First-principles data

crystal; space group; case; functional; result; experimental value
MgHf₂O₅; Cmcm, no. 63; -; DD-r²SCANH; calculated band gap 7.76 eV; -
Ba₂SrAs₂; P-3m1, no. 164; -; SOGGA; volume 34.6 Å³ per atom; -
Mg₂MoO₅; Cmcm, no. 63; -; PBEsol; highest zone-centre vibration of the computed cell 841.7 cm⁻¹; -
Ga₂Se₅; C2/m, no. 12; -; LDA; electron effective mass 0.17 electron masses; -
K₂AcLaTe₄; P2/m, no. 10; -; r²SCAN+D3(BJ); static dielectric constant 11.3; -
Cu₄As; I4/m, no. 87; -; PET-OMAD-S (machine-learned potential); formation energy 0.04 eV per atom; -
MgLa3Y2; P4/mmm; -; PBEsol; "lattice constant a 3.648 Å; lattice constant c 14.39 Å; density 5.367 g/cm³; mean distance to the nearest neighbour 3.484 Å; shortest distance from Mg to its first shell of neighbours 3.408 Å; longest distance from Mg to its first shell of neighbours 3.648 Å"; -
magnesium gallium selenide; Fd-3m, no. 227; -; GW (G0W0@r²SCAN); calculated band gap 1.66 eV; MgGa2Se4 (defect chalcopyrite-like, tetragonal, I-4): band gap = 2.96 eV (powder, 300 K, UV-Vis-NIR diffuse reflectance)
La₂Zn₂AlGa; Cm, no. 8; -; LDA; volume 21.4 Å³ per atom; -
calcium pyroniobate; Cmc2₁, no. 36; -; r2SCAN; hole mass (harmonic mean over directions) 1.897 m_e; -
CaCu2SiS4; I-42m; +0.8% uniaxial strain along [100]; r2SCAN; "lowest optical phonon at the zone centre (negative if imaginary) 67.75 cm⁻¹; mean electronic relative permittivity 6.154; long-wavelength refractive index (mean over directions) 2.481"; -
HfTiMoPd; P4mm, no. 99; -; vdW-DF3-opt2; volume 16.6 Å³ per atom; -
TiNiCuAl; F-43m; at 8 GPa; rMS-RPBEl; volume 12.5 Å³ per atom; -
Co3InN; Pm-3m; on the lattice of Co3PdN; HSE06; calculated band gap 0.00 eV; -
Zn₉Al₂Ga; P-1, no. 2; -; r2SCAN; "density of states within about 0.4 eV of the Fermi level 0.263 states/eV per atom; highest zone-centre vibration of the computed cell 289.9 cm⁻¹"; -
Mg₂InPN₄; Pmn2₁, no. 31; -; MACE-MPA-0 (machine-learned potential); lowest optical phonon at the zone centre (negative if imaginary) 98.98 cm⁻¹; -